{"compound": "monoclinic CuGe2Na2O6", "space_group": "No. 14", "method": "GGA-PBEsol", "calculated bandgap [eV]": 0.91}
{"compound": "tetragonal InSb2Tl", "space_group": "No. 123", "system": "cell parameters taken from TlInBi2", "method": "r²SCAN", "electronic DOS in a window of about ±0.2 eV centered on the Fermi energy [states/eV per atom]": 0.423, "mean carrier speed at the Fermi energy [10⁵ m/s]": 8.413}
{"compound": "orthorhombic MgPb2S2Se", "space_group": "No. 44", "system": "biaxial ε∥ = +0.5%, (100) plane", "method": "HSE", "calculated bandgap [eV]": 1.24}
{"compound": "orthorhombic antimony sulphoiodide", "space_group": "No. 62", "system": "strained +4.5% in shear between [010] and [100]", "method": "DFT-LDA", "calculated direct band gap [eV]": 1.536, "measured": "unstrained SbSI (paraelectric, Pnma): smallest direct gap = 1.88 eV (along c, 298 K, E parallel to c, absorption edge)"}
{"compound": "orthorhombic Cs2I6PbSn", "space_group": "No. 26", "method": "DFT-LDA", "θD from elastic constants [K]": 118.6}
{"compound": "molybdenum(IV) telluride", "system": "2D sheet, ε_biax = +1.6% in plane", "method": "GGA-PBEsol", "electronic DOS in a window of about ±0.2 eV centered on the Fermi energy [states/eV per atom]": 0.240, "E_strained − E_unstrained [meV atom⁻¹]": 6.607, "average in-plane stress (tensile positive) [N/m]": 1.895}
{"compound": "21R-SiC", "space_group": "R3m", "method": "GGA-PBE", "CBM effective mass [mₑ]": 0.53, "measured": "SiC (phase not stated): electron mass = 0.6 m_e (mean value)"}
{"compound": "layered α-lithium aluminium oxide", "system": "biaxial ε∥ = +1.2%, (0001) plane", "method": "HSE", "calculated direct band gap [eV]": 8.114}
{"compound": "Hf4WSi5", "space_group": "R-3m", "method": "rev-vdW-DF2", "calculated bandgap [eV]": 0.00}
{"compound": "Co3O4", "space_group": "Fd-3m", "method": "GGA-PBEsol", "K0 [GPa]": 236, "measured": "bulk modulus = 190 GPa"}
{"compound": "monoclinic ordered Sn0.75Si0.25O2", "space_group": "No. 10", "method": "PBE0@PBE", "calculated direct band gap [eV]": 4.013}
{"compound": "tetragonal InO8Si2Ta", "space_group": "No. 119", "method": "MACE-MPA-0 (machine-learned potential)", "mean atomic volume [Å³ per atom]": 11.0}
{"compound": "tetragonal Ag2Si2Sr", "space_group": "No. 139", "method": "PET-OMAD-S (machine-learned potential)", "mean atomic volume [Å³ per atom]": 19.5, "measured": "volume = 20.11 Å³/atom (diffraction)"}
{"compound": "GeS2", "system": "sheet", "method": "GGA-PBEsol", "ionization potential [eV]": 5.58}
{"compound": "GeSi11C2", "space_group": "R3m", "system": "+1.2% biaxial strain in the (0001) plane", "method": "PET-OMat-S (machine-learned potential)", "mean atomic volume [Å³ per atom]": 17.9}
{"compound": "germanium(II) selenide", "system": "2D sheet", "method": "GGA-PBEsol", "remark": "without LO-TO splitting", "highest phonon wavenumber at q = 0 (without LO–TO splitting) [cm⁻¹]": 239}
{"compound": "monoclinic Ni2Pd2PtSi3", "space_group": "No. 6", "method": "WC", "electronic DOS in a window of about ±0.2 eV centered on the Fermi energy [states/eV per atom]": 0.460}
{"compound": "trigonal C2Hf3Mo3N4", "space_group": "No. 164", "method": "GGA-PBEsol", "mean atomic volume [Å³ per atom]": 11.2}
{"compound": "Ba3P", "space_group": "P63/mcm", "system": "at 6 GPa", "method": "r²SCAN", "calculated bandgap [eV]": 0.00}
{"compound": "orthorhombic ordered ZrSn0.5Ge0.5O4", "space_group": "No. 35", "method": "GGA-PBEsol", "mean atomic volume [Å³ per atom]": 11.8}
{"compound": "tetragonal ordered Hf0.5Zr0.5O2", "space_group": "No. 119", "method": "DFT-LDA", "remark": "without LO-TO splitting", "highest phonon wavenumber at q = 0 (without LO–TO splitting) [cm⁻¹]": 657}
{"compound": "trigonal BaGeMoO6", "space_group": "No. 149", "method": "GGA-PBE", "C33 [GPa]": 105.3, "C44 [GPa]": 30.33, "νH": 0.332, "vL (polycrystal) [km s⁻¹]": 5.263, "aggregate shear-wave velocity VS [km s⁻¹]": 2.638, "θD from elastic constants [K]": 357.5}
{"compound": "tetragonal Cu2Si2Th", "space_group": "No. 129", "method": "GGA-PBEsol", "C33 [GPa]": 192.9, "C44 [GPa]": 93.89, "νH": 0.287, "vL (polycrystal) [km s⁻¹]": 5.238, "aggregate shear-wave velocity VS [km s⁻¹]": 2.861, "θD from elastic constants [K]": 375.4}
{"compound": "rhombohedral S8Sn3Ti", "space_group": "No. 166", "method": "PET-MAD-S 1.6 (machine-learned potential)", "mean atomic volume [Å³ per atom]": 22.9}